delafossite PtCoO2, substitutional indium impurity at the cobalt site (InCo), 1/7 substitution by r²SCAN → lattice parameter a 2.869 Å, unit cell dimension c 17.94 Å, mean distance between the dopant and its 6 nearest neighbours 2.089 Å, per-atom volume change ΔV/V_0 4.259 %
MgAu2O4 (C2/c), neutral Au vacancy, 28-atom cell, from the pure elements by r2SCAN+D4 → formation energy E_f 3.64 eV
Zr3PdZn2 (P4/mmm, no. 123) by HSE06 → theoretical E_g 0.00 eV
K2SrThS4 (P2/m, no. 10), neutral missing potassium atom (VK) (site 2 of 2), supercell of 48 atoms by LDA → theoretical maximum bandgap in the neighbourhood of the Fermi energy 2.296 eV, theoretical energy gap between occupied and unoccupied states 0.000 eV
hexagonal WSi2 (P6222), Br substituting for Si, 1 in 18 by HSE06 (remark: doubtful: it includes the strain energy of another functional's geometry) → energy of substitution 6.14 eV
SnAu (Pm-3m, no. 221), (110) slab, 9.9 Å slab by PBEsol+D3(BJ) → N(E) within ~0.2 eV of E_F 0.434 states/eV per atom
γ-Ge3N4 (Fd-3m, no. 227), substitutional tungsten impurity at the germanium site (WGe) (6-fold site), 1/24 substitution by LMBJ → total magnetization of the cell 2 Bohr magnetons, maximum local spin moment 1.508 Bohr magnetons
MgMnAu2 (P4/mmm, no. 123) by r²SCAN → ΔH_f -0.47 eV per atom
Li2MgCdAs2 (P-4m2, no. 115) by HSEsol → average volume per atom 19.6 Å3/atom
BaTiP2S8 (P-3, no. 147) by vdW-DF3-opt2 → theoretical maximum bandgap in the neighbourhood of the Fermi energy 0.729 eV, theoretical energy gap between occupied and unoccupied states 0.729 eV
trirutile NiTa2O6 by HSE06 → theoretical maximum bandgap in the neighbourhood of the Fermi energy 4.292 eV, theoretical energy gap between occupied and unoccupied states 4.292 eV, maximum local spin moment 1.735 Bohr magnetons; vs measured: ordered moment = 1.6 μB (for Ni, 1.5 K, neutron powder diffraction)
ordered Ta0.8Nb0.2Ir (P4/mmm, no. 123), substitutional titanium impurity at the tantalum site (TiTa) (site 2 of 2), 1/16 substitution by PBEsol → N(E) within ~0.4 eV of E_F 0.781 states/eV per atom
NbMo2Al8, slab cut parallel to the (100) plane, thickness: approx. 14 Å, indexing: ordered cell, substitution: Cu for outermost Al by r²SCAN → work function Φ 4.52 eV
MgCd2ZnTe3S (Cm, no. 8) by r²SCAN → direction-averaged hole mass m_h (harmonic mean) 0.315 m_e, ΔH_mix relative to MgCd2ZnTe4 (P-42m) and MgCd2ZnS4 (P-42m) 31.55 meV/atom
Al8As3PSb4 (C2, no. 5) by rSCAN → theoretical E_g 1.49 eV
Nb2Ru3Sn2 (R3m), neutral Sn vacancy (13-fold site), 28-atom cell by r²SCAN → average displacement of first-nearest-neighbor atoms away from the defect site -0.066 Å, largest host-atom relaxation distance 0.182 Å
TiSn3S4Se4 (Pm, no. 6), neutral missing sulfur atom (VS) (site 1 of 4), 24-atom host supercell, chemical potentials taken from the elemental phases by r2SCAN+D3(BJ)-ATM+SOC (remark: doubtful: it includes the strain energy of another functional's geometry) → formation energy E_f 1.89 eV
edgarite (Nb3FeS6) (P6_322, no. 182), substitutional zinc impurity at the iron site (ZnFe), 1/4 substitution by r²SCAN (remark: doubtful: the run may have ended in a false, metastable or unconverged electronic or spin state) → N(E) within ~0.4 eV of E_F 0.265 states/eV per atom, spin polarization around the Fermi energy 35.94 %, total magnetization of the cell 2.732 Bohr magnetons, maximum local spin moment 1.432 Bohr magnetons
Zr2Ti3Ge4 (P2_1/c, no. 14), (010) slab, 10.3 Å slab by PBEsol → work function Φ 3.40 eV
V12CuGe3 (Pmmm, no. 47) by r2SCAN+D3(BJ) → N(E) within ~0.4 eV of E_F 1.197 states/eV per atom
Au2GeSb (R-3m), neutral Sb vacancy, 28-atom cell by r²SCAN (remark: doubtful: the cell's symmetry or starting geometry may have kept it from a lower structure) → average displacement of first-nearest-neighbor atoms away from the defect site -0.722 Å, largest host-atom relaxation distance 0.740 Å
Ag2Nb3Se6Te (Amm2, no. 38), (010) slab, 15.2 Å slab by HSE06 → work function Φ 4.23 eV
PdNb2S2Se4 (C2/m, no. 12), isolated sheet, 2 monolayers by rVV10 → cleavage energy E_cl 0.48 J/m²
rock-salt CrN (Fm-3m, no. 225), substitutional aluminum impurity at the chromium site (AlCr), Al doping level: 6.25% by r²SCAN (remark: not the ground state) → N(E) within ~0.4 eV of E_F 0.424 states/eV per atom, spin polarization around the Fermi energy 84.10 %, total magnetization of the cell 44.12 Bohr magnetons, maximum local spin moment 2.633 Bohr magnetons
BaCa2Mg (P4mm, no. 99), (110) slab, 8.7 Å slab by PET-OMat-S (machine-learned potential) → surface energy σ 0.34 J/m²
ZrPd2Cu (Pmmn, no. 59) by HSE06 → N(E) within ~0.4 eV of E_F 0.334 states/eV per atom
FePd3 (P6_3/mmc, no. 194), substitutional ruthenium impurity at the iron site (RuFe), 1/6 substitution by HSE06 (remark: doubtful: it includes the strain energy of another functional's geometry) → energy of substitution 1.28 eV
MAX-phase Ti2GaC, substitutional thallium impurity at the gallium site (TlGa), 1/8 substitution by r2SCAN+SOC → energy of substitution 0.73 eV
Ca2W2N5 (C2/m, no. 12), (001) slab, 22.8 Å slab by r²SCAN → N(E) within ~0.2 eV of E_F 0.250 states/eV per atom
Ti3Sn12S15P2Se13 (Cm, no. 8), long dopant–dopant distance by LDA → maximum local spin moment 0.006 Bohr magnetons
ZrSnSe4 (C2/m, no. 12), isolated sheet, 1 layer thick by r2SCAN+D3(BJ) → ΔH_f -0.87 eV per atom
Pb6S4SeTe (Cm), neutral Te-on-S antisite (site 2 of 4), 36-atom cell, from the pure elements by HSE06 (remark: doubtful: it includes the strain energy of another functional's geometry) → formation energy E_f 0.45 eV